Experimentally, MgCl2 (P-3m1) has a volume of 22.68 Å³/atom (diffraction).
Q: What does PBEsol+D3(BJ) give for MgCl2 (space group P63/mmc)?
A: The volume is 24.8 Å³/atom.

Task: estimate the PBEsol result for Ti2Nb2VN5 (space group I4mm).
Answer: a-axis lattice constant 3.014 Å, lattice constant c 21.35 Å, ρ_calc 6.894 g/cm³, average nearest-neighbor distance ⟨dNN⟩ 2.088 Å, smallest first-neighbour distance of niobium 2.074 Å and maximum first-shell Nb–neighbour separation r_max 2.216 Å

Q: What does PBEsol give for sodium silver niobium oxide (NaAgNb2O6) (space group R3, no. 146) (at a pressure of 2 GPa)?
A: The calculated VBM–CBM gap is 1.88 eV.

In the lab, GaAlO3 (alloy, R-3c) shows a band gap of 6.45 eV (film, XPS energy-loss onset).
Q: What does HSE06@PBE give for gallium aluminum oxide (GaAlO3) (space group R3, no. 146)?
A: The calculated VBM–CBM gap is 5.67 eV.

Q: What does PBE give for chromium tantalate (space group Cmcm, no. 63) (remark: doubtful)?
A: The harmonic mean of the directional hole effective masses is 2.616 m_0.

Q: What does PBEsol give for Co4GeSi3 (space group P21)?
A: The density of electronic states g(E) within roughly 0.4 eV on either side of the Fermi level is 0.397 states/eV per atom.

Q: What does PBEsol give for rock-salt rubidium bromide?
A: The me* is 0.36 m_0.

Q: What does r²SCAN give for Ga6P5As (space group C222, no. 21)?
A: The harmonic mean of the directional hole effective masses is 0.213 m_0.

Task: estimate the PBE+D4 result for In5PAs4 (space group R3m, no. 160).
Answer: volume 28.2 Å³/atom

Experiment gives H2NiO2 (P-3m1) a volume of 7.80 Å³/atom (293 K, diffraction).
Task: estimate the r²SCAN+rVV10 result for H2NiO2 (space group C2/m).
Answer: volume 7.5 Å³/atom

Q: What does PBEsol give for a nanosheet of Bi2SeTe2 (remark: doubtful)?
A: The electron affinity is 5.00 eV.

Q: What does PBE give for the Ga-Al-Bi compound GaAlBi2 (space group P-4m2, no. 115)?
A: The bulk modulus B is 37 GPa.

Task: estimate the r²SCAN result for sodium titanium tungsten oxide (Na2TiWO6) (space group P4/mmm, no. 123).
Answer: density of electronic states g(E) within roughly 0.2 eV on either side of the Fermi level 0.065 states/eV per atom

Q: What does SevenNet-l3i5 (machine-learned potential) give for lead cadmium sulfide (PbCd2S3) (space group Cc, no. 9) (-2.4% axial strain in the [010] direction)?
A: The volume is 29.0 Å³/atom.

In experiments on NaTaO3 (Pm-3m), the volume is 12.15 Å³/atom (diffraction).
Q: What does SevenNet-0 (machine-learned potential) give for cubic NaTaO3 (space group Pm-3m)?
A: The volume is 12.6 Å³/atom.

Experiment gives AlN (F-43m) a highest zone-centre phonon of 646 cm⁻¹ (film, infrared spectroscopic ellipsometry).
Task: estimate the r²SCAN result for aluminum nitride (space group F-43m, no. 216) (uniaxial strain ∥ [001]: +2%, transverse dimensions constant) (remark: without LO-TO splitting).
Answer: ω_max(Γ) 650 cm-1